Calculated properties

tetragonal NbCu2Al (space group P4/mmm, No. 123) was studied in PET-OMat-S (machine-learned potential), where its elastic constant C44 equals 114.3 GPa and its VRH Poisson's ratio equals 0.309. tetragonal TiNi4In3 (space group I4/mmm, No. 139) was studied in r2SCAN, where its volumetric mass density equals 8.906 g/cm³, its average distance from each atom to its closest neighbor equals 2.635 Å, its cell parameter a equals 4.355 Å, its c-axis lattice parameter equals 12.33 Å and its mean bond length between the Ni site and its 12 nearest neighbours equals 2.790 Å. KAgCl3 (space group R-3c) (started as R-3c) was studied in PBEsol, where its average DOS within approximately ±0.2 eV of the Fermi level equals 0.254 states/eV per atom. Within PBEsol, orthorhombic Ir2NiCuAl4 (space group Amm2, No. 38) is found to have an average DOS within approximately ±0.2 eV of the Fermi level of 0.309 states/eV per atom, a Voigt–Reuss–Hill shear modulus of 84.12 GPa, an aggregate Young's modulus Y (VRH) of 220.7 GPa, a VRH Poisson's ratio of 0.311, a speed of sound (longitudinal, polycrystalline) of 5.577 km/s and a polycrystalline transverse sound velocity of 2.918 km/s. Sr3GeO (space group Pnma) (+2.4% uniaxial strain along [010], other dimensions held) was studied in PBEsol, where its E_strained − E_unstrained equals 4.050 meV atom⁻¹ and its uniaxial stress (tension positive) equals 2.114 GPa. orthorhombic NbGe (space group Immm, No. 71) was studied in PBEsol, where its average volume per atom equals 17.2 A^3/atom. Within B1WC, CoPtBr6 (space group C2/m) (spins alternating (010) planes) is found to have a largest on-site spin moment of 2.553 Bohr magnetons. monoclinic SnPt2O6 (space group C2/m, No. 12) (+4.5% shear strain between [001] and [010]) was studied in r2SCAN+D3(BJ), where its directionally averaged hole effective mass (harmonic mean) equals 2.221 m_e, its E_strained − E_unstrained equals 4.975 meV atom⁻¹ and its tangential stress equals 2.896 GPa. Within PET-OMat-S (machine-learned potential), cubic In7Te (space group Fm-3m, No. 225) (+0.8% uniaxial strain along [111]) is found to have an E_strained − E_unstrained of 0.166 meV atom⁻¹ and a uniaxial stress (tension positive) of 0.232 GPa. Sb (space group Im-3m) (at 1 GPa) was studied in r2SCAN, where its average volume per atom equals 26.5 A^3/atom. Experiment gives Sb (R-3m) at ambient pressure a volume of 29.99 Å³/atom (78 K, diffraction). Co3Fe2RuO8 (space group Cm) was studied in r2SCAN, where its magnetic moment equals 0.07 μB per atom. AuCuO (space group P21/m) (+1% biaxial strain in the (100) plane, other dimensions held) was studied in HSEsol, where its theoretical electronic band gap equals 1.40 eV. Within rVV10, monoclinic SiMnSe4 (space group C2/m, No. 12) is found to have a magnetic moment of 0.47 μB per atom. Within r2SCAN, Nb2Re7 (space group P-3m1) is found to have an average volume per atom of 15.4 A^3/atom. trigonal Ti3Co2NiSi3 (space group P3m1, No. 156) was studied in PBEsol, where its average DOS within approximately ±0.2 eV of the Fermi level equals 0.690 states/eV per atom. Within r2SCAN, tetragonal Ti6CoPd (space group I4/mmm, No. 139) is found to have an elastic constant C33 of 174.7 GPa, an elastic constant C44 of 77.28 GPa, a VRH Poisson's ratio of 0.312, a speed of sound (longitudinal, polycrystalline) of 6.049 km/s, a polycrystalline transverse sound velocity of 3.160 km/s and a Debye characteristic temperature from elastic data of 421.4 K. Zn2GeTe4 (space group I-42m) was studied in PET-OMAD-S (machine-learned potential), where its elastic constant C44 equals 26.33 GPa, its VRH Poisson's ratio equals 0.247, its speed of sound (longitudinal, polycrystalline) equals 3.084 km/s, its polycrystalline transverse sound velocity equals 1.787 km/s and its Debye characteristic temperature from elastic data equals 190.8 K. monoclinic Ag8In3 (space group C2/m, No. 12) was studied in MACE-MPA-0 (machine-learned potential), where its Voigt–Reuss–Hill shear modulus equals 19.42 GPa, its aggregate Young's modulus Y (VRH) equals 53.45 GPa, its VRH Poisson's ratio equals 0.377, its speed of sound (longitudinal, polycrystalline) equals 3.205 km/s, its polycrystalline transverse sound velocity equals 1.427 km/s and its Debye characteristic temperature from elastic data equals 179.3 K. triclinic C10H10Br2N2 (space group P-1, No. 2) (at 4 GPa) was studied in EV93, where its conduction-band effective mass equals 2.11 m_e. Within r2SCAN, hexagonal Sc3SnO2 (space group P63/mmc, No. 194) is found to have an average volume per atom of 14.7 A^3/atom. Cs2MnF4 (space group Fmmm) was studied in PBEsol, where its conduction-band effective mass equals 0.43 m_e. Within r2SCAN+rVV10, monoclinic TaTiPtSe6 (space group Cm, No. 8) (at 1 GPa) is found to have an average volume per atom of 21.9 A^3/atom. monoclinic C6H5ClN2O2 (space group Pc, No. 7) (at 0.5 GPa) was studied in rVV10, where its longest O bond length in the first coordination shell equals 1.275 Å and its volume change equals -3.198 %. cubic ZnO2 (space group Pa-3, No. 205) (+3% uniaxial strain along [111], other dimensions held) was studied in RS-DDH, where its theoretical minimum direct band gap equals 5.105 eV. Within HSE06, CsTaN2O8 (space group C2/m) is found to have an average volume per atom of 14.3 A^3/atom. Within PBEsol+DMFT, L12 CrPt3 (space group Pm-3m, No. 221) (+3% biaxial strain in the (110) plane) is found to have a maximum long-time d-shell magnetic moment in the paramagnetic phase of 3.583 Bohr magnetons and an instantaneous d-shell moment (maximum over sites) of 3.812 Bohr magnetons. Within PBEsol+D3(BJ), triclinic C5H8BrIN2OS (space group P-1, No. 2) (remark: doubtful: it includes the strain energy of another functional's geometry) is found to have a formation energy of -0.35 eV/atom. Within r2SCAN, Fe2CoGe (space group F-43m) (+1% biaxial strain in the (110) plane) is found to have a theoretical electronic band gap of 0.00 eV. tetragonal Sr2IrO4 (space group I4/mmm, No. 139) was studied in HSE06, where its average volume per atom equals 13.7 A^3/atom. As measured, Sr2IrO4 (I41/acd) has a volume of 13.89 Å³/atom (diffraction). orthorhombic Y7Ni2TeSe (space group Imm2, No. 44) (-0.5% uniaxial strain along [001]) was studied in r2SCAN, where its average volume per atom equals 25.6 A^3/atom. BiNbO4 (space group Cmc21) was studied in HSE06, where its cell parameter a equals 3.892 Å, its length of lattice vector b equals 15.15 Å, its c-axis lattice parameter equals 5.659 Å, its volumetric mass density equals 7.282 g/cm³, its average distance from each atom to its closest neighbor equals 2.000 Å and its minimum distance from Bi to its nearest neighbors equals 2.236 Å. Experiment gives BiNbO4 (phase not stated) a density of 7.297 g/cm³ (from XRD lattice parameters). monoclinic In3GaAl2PN5 (space group Cm, No. 8) was studied in HSE06, where its theoretical electronic band gap equals 0.00 eV.